crystal  symmetry  case  measured  method  remark  result
ZnSe (zinc monoselenide)  -  -  Debye temperature = 273 K (from elastic constants, from measured elastic constants)  SevenNet-0+D3(BJ) (machine-learned potential)  -  θD from elastic constants 243.8 K
VTa₂Si₆  Fmmm, no. 69  -  -  SevenNet-l3i5 (machine-learned potential)  -  ΔEf -0.4 eV atom⁻¹
ordered Mg₀.₅Zn₀.₅Te  P3m1, no. 156  +1.5% isotropic strain within the (112̄0) plane  -  HSE06@PBE  -  computed energy band gap 2.0 eV
Ga₂AlAs₃  Cc, no. 9  -  -  PBE  -  hole conductivity effective mass (directional harmonic mean) 0.138 m0
HfMoN2  P-6m2  -  -  vdW-DF-cx  -  single-crystal elastic constant C13 215.1 GPa; single-crystal elastic constant C33 502.5 GPa; single-crystal elastic constant C44 115.7 GPa; isotropic Poisson ratio (VRH) 0.311; polycrystalline longitudinal sound velocity 6.432 km/s; shear sound speed (polycrystalline) 3.370 km/s
ordered Cs₀.₅K₀.₅  Pm3̄m, no. 221  -  -  WC  -  N(E) within ~0.2 eV of EF 0.993 states/eV per atom; mean magnitude of the group velocity on the Fermi surface 4.355 10⁵ m/s
NbMn2Al  Fm-3m  spins ferromagnetic  -  r²SCAN+rVV10  doubtful: it includes the strain energy of another functional's geometry  ΔEf -0.2 eV atom⁻¹
RuPd₂Ni₃Si₃  Amm2, no. 38  -  -  PBEsol  -  ΔEf -0.6 eV atom⁻¹
Zr₂Ti₄NbN₇  R3̄m, no. 166  +0.5% isotropic strain within the (0001) plane  -  WC  -  N(E) within ~0.4 eV of EF 0.409 states/eV per atom
ordered PtSi₀.₂₅Ge₀.₇₅  R3, no. 146  -  -  MACE-MPA-0 (machine-learned potential)  without LO-TO splitting  highest Γ-point phonon frequency 213 cm⁻¹
CaMgH₄  P2₁/m, no. 11  (010) plane strained biaxially by -2.25%, remaining dimensions unchanged  -  LDA  doubtful: it relaxed to a cell whose proportions differ from the given one's by over 8%  E_strained − E_unstrained 4.029 meV atom⁻¹; average of the two in-plane principal stresses (tension taken as positive) -3.003 GPa
ordered Si₂.₅Ge₁.₅C  I4̄m2, no. 119  -  -  r2SCAN  doubtful: it includes the strain energy of another functional's geometry  ΔEf 0.2 eV atom⁻¹